Computed values

Calculations on orthorhombic diboron trioxide (space group Pbcn, No. 60) with HSE yield a calculated least direct gap of 10.82 eV.

With HSEsol, we obtain for cubic LiCuTe (space group F-43m, No. 216) a calculated least direct gap of 2.16 eV and a density of 5.58 g/cm³.

With HSE, we obtain for orthorhombic LaMoN3 (space group Pna21, No. 33) a calculated least direct gap of 1.73 eV.

Calculations on monoclinic ScGa2CrSe6 (space group Cm, No. 8) with r2SCAN+rVV10 yield a calculated least direct gap of 1.29 eV.

Calculations on orthorhombic SiTeI2 (space group Pna21, No. 33) with HSE yield a calculated least direct gap of 3.18 eV.

Experiment gives ZrO2 (monoclinic, P21/c) a smallest direct gap of 5.3 eV (electron energy loss spectroscopy). With HSE, we obtain for trigonal zirconium(IV) oxide (space group P3, No. 143) a calculated least direct gap of 4.83 eV.

With HSE, we obtain for tetragonal Ti2GeO6 (space group P42/mnm, No. 136) a calculated least direct gap of 3.02 eV, a density of 4.89 g/cm³ and an energy above competing phases of 45 meV/atom.

With r2SCAN+rVV10, we obtain for trigonal Bi2GaSnTe6 (space group P-3m1, No. 164) a calculated least direct gap of 0.19 eV.

Calculations on tetragonal Cu2SiO5 (space group P4/nmm, No. 129) with r²SCAN yield a calculated least direct gap of 0.61 eV.

Calculations on tetragonal BaCu2Te2 (space group I4/mmm, No. 139) with HSE yield a calculated least direct gap of 0.77 eV and a calculated band gap with spin-orbit coupling of 0.59 eV.

Calculations on CuPO4 (space group P21/c) (no spin) with HSE yield a calculated least direct gap of 2.20 eV and a density of 3.76 g/cm³.

Calculations on Ba3Fe2Sc2As2O5 (space group I4/mmm) with r²SCAN yield a calculated least direct gap of 0.67 eV and a calculated band gap with spin-orbit coupling of 0.61 eV.

With HSE, we obtain for orthorhombic ZnGa2SnN4 (space group Pmn21, No. 31) a calculated least direct gap of 2.08 eV.

Calculations on trigonal CuInXeBr4 (space group P3, No. 143) with r2SCAN+rVV10 yield a calculated least direct gap of 1.25 eV.

With r2SCAN+U, we obtain for InZrRuO6 (space group P312) a calculated least direct gap of 1.53 eV.

Calculations on monoclinic SnNb2O5 (space group P21/c, No. 14) with r2SCAN+rVV10 yield a calculated least direct gap of 0.63 eV.

Calculations on orthorhombic Cu2CoScO5 (space group Pna21, No. 33) with r2SCAN+U yield a calculated least direct gap of 1.57 eV.

With r2SCAN+rVV10, we obtain for tetragonal SrAg2F4 (space group I4/mmm, No. 139) a calculated least direct gap of 1.99 eV.

Calculations on orthorhombic Li5AsO (space group Pna21, No. 33) with HSE yield a calculated least direct gap of 2.53 eV and a calculated band gap with spin-orbit coupling of 2.48 eV.

With HSE, we obtain for rhombohedral BaPrZnSbO6 (space group R3, No. 146) (remark: 4f levels left out) a calculated least direct gap of 4.01 eV and a calculated band gap with spin-orbit coupling of 3.96 eV.

Calculations on monoclinic AuSbS3 (space group P21/m, No. 11) with r2SCAN+rVV10 yield a calculated least direct gap of 1.11 eV.

With r²SCAN, we obtain for orthorhombic BaAuInO4 (space group Pnna, No. 52) a calculated least direct gap of 1.89 eV.

With HSE, we obtain for orthorhombic PtSc2ZrO6 (space group Cmmm, No. 65) a calculated least direct gap of 2.20 eV and a calculated band gap with spin-orbit coupling of 1.96 eV.

With HSE, we obtain for tetragonal Sc2MoO5 (space group P4/m, No. 83) a calculated least direct gap of 1.61 eV.